Computed values

hybrid DFT (HSE06) gives trigonal AsHgPTh (space group P3m1) a theoretical least direct gap of 1.54 eV, a density of 8.21 g/cm³ and an energy above competing phases of 200 meV/atom. DFT (r2SCAN) gives hexagonal CClO3PbRb (space group P-6m2) a density of 4.49 g/cm³, an energy above competing phases of 37 meV/atom and a cohesive energy of 4.67 eV/atom. DFT (r2SCAN) gives Sc5Rh4Cd7 (space group P4/mmm) a root-mean-square Fermi velocity of 5.56 10⁵ m/s and a ratio of the middle to the lowest plasma frequency of 1.2. DFT (r2SCAN) predicts that ThOCl (space group P4/nmm) has a formation energy of -2.94 eV/atom. hybrid DFT (HSE06) gives monoclinic F5KLuRb (space group C2/m) a theoretical band gap of 8.50 eV. DFT (r2SCAN) predicts that cubic SnTc2W (space group Fm-3m) has an energy above competing phases of 23 meV/atom and a states at Fermi level of 0.24 per eV per atom. DFT (r2SCAN) predicts that monoclinic FI2O5Rb (space group Pc) has an electronic permittivity of 3.12. hybrid DFT (HSE06) predicts that cubic OsSbTa (space group F-43m) has a theoretical least direct gap of 2.35 eV. DFT (r2SCAN) gives orthorhombic AsFe2KSe (space group Amm2) a volume of 21.6 Å³/atom. hybrid DFT (HSE06) gives monoclinic KLaSe4Si (space group P21) a theoretical least direct gap of 3.13 eV. r2SCAN+rVV10, averaged at 300 K predicts that tetragonal lutetium oxyiodide (LuOI) (space group P4/nmm) has a mean hole mass of 0.65 mₑ. DFT (r2SCAN) gives cubic Cu2ScTl (space group Fm-3m) a formation energy of -0.16 eV/atom. DFT (r2SCAN) gives rhombohedral Al3Pd4Zn (space group R-3m) a share of sunlight that a flat surface absorbs of 22 %, a plasmonic quality −ε1/ε2 at 633 nm of 4.28, a reflectance at 633 nm of 87 %, a transmittance of daylight through a film 10 nm thick of 68 % and a contrast of the reflectance between polarisations at 633 nm of 1 points. hybrid DFT (HSE06) predicts that orthorhombic Ba3O5Zr (space group Amm2) has a theoretical least direct gap of 4.23 eV. r2SCAN+rVV10 predicts that NaBeF3 (space group P-1) has a static dielectric constant of 4.1. vdW-DF-cx gives tetragonal Te2Y (space group P4/nmm) a net magnetic moment of 0.00 μB/atom. r2SCAN+D4, averaged at 300 K gives tetragonal NPaS (space group P4/nmm) a mean hole mass of 0.28 mₑ. DFT (r2SCAN) predicts that tetragonal GeHg2S4 (space group I-42m) has a volume of 25.4 Å³/atom. optB86b-vdW predicts that tetradymite-type Hf2PTe2 has a density of 8.77 g/cm³, an energy above competing phases of -23 meV/atom and a states at Fermi level of 0.34 per eV per atom. optB86b-vdW predicts that Zr4HI5 (space group C2/m) has a theoretical band gap of 0.00 eV. DFT (r2SCAN) predicts that Tl2HfF6 (space group R3m) (remark: without LO-TO splitting) has a highest zone-center phonon frequency of 596 cm-1. DFT (PBEsol) gives rhombohedral ErInTe2 (space group R-3m) (compare: elements) (remark: 4f levels left out) a volume in PBEsol of 31.51 Å³ per atom and a formation energy in PBEsol of -0.923 eV per atom. a thermal average over PBEsol's bands (fitted to HSE06's) predicts that trigonal Cd2MgP2 (space group P-3m1) (carriers: electrons) has an electrons' conductivity mass on HSE06's bands of 0.227 mₑ. DFT (r2SCAN) predicts that half-Heusler lithium zinc antimonide has a mean electron effective mass of 0.22 m_e. Boltzmann equation in r2SCAN+rVV10 predicts that ZrS3 (space group P21/m) (temperature: 300) has a mean lattice thermal conductivity at 300 K by the Boltzmann equation in r2SCAN of 12.35 W/(m K), a lattice thermal conductivity in its worst direction at 300 K by the Boltzmann equation in r2SCAN of 1.83 W/(m K), a ratio of the lattice thermal conductivity in r2SCAN with dispersion forces at 300 K in the best direction to that in the worst of 12.7, a mean width of the phonons, as a share of their frequency, in r2SCAN with dispersion forces at 300 K of 1.1 % and a share of the lattice thermal conductivity that is tunnelling between modes at 300 K by the Boltzmann equation in r2SCAN of 1 %. r2SCAN+D3 gives orthorhombic Br4CaGa2 (space group Cmmm) a density of 3.40 g/cm³ and an energy above competing phases of 92 meV/atom. phonons alone in PBEsol, at 300 K gives tetragonal NiPtZn2 (space group P4/mmm) a mean free path of electrons at 300 K of 28.0 nm. PET-MAD, in a cluster expansion on structures that the potential relaxed and DFT didn't predicts that tetragonal NbO6RbW (space group P41) (pair: Nb W) (remark: not scaled to DFT) has a share of antisites at 1000 K by a learned potential's cluster expansion, scaled to DFT of 49.9 % and an ordering energy by a learned potential's cluster expansion, scaled to DFT of 0.0 meV per atom. hybrid DFT (HSE06) gives orthorhombic CsN7P4 (space group Pnma) a theoretical band gap of 5.26 eV. r2SCAN+rVV10 predicts that monoclinic AcCa2Cu3O6 (space group C2/m) has a least plasma energy over polarisations of 0.30 eV, a share of sunlight that a flat surface absorbs of 58 %, a plasmonic quality −ε1/ε2 at 633 nm of 0.00, a reflectance at 633 nm of 20 %, a transmittance of daylight through a film 10 nm thick of 88 % and a contrast of the reflectance between polarisations at 633 nm of 5 points. As measured, PbV2O6 (Pnma) has a formation enthalpy of -1842 kJ/mol (room-temperature solution calorimetry). r2SCAN+rVV10 predicts that PbV2O6 (space group Cm) has a formation energy of -2.29 eV/atom. DFT (r2SCAN) gives RbLiMg2F6 (space group P4/mmm) a formation energy of -3.50 eV/atom.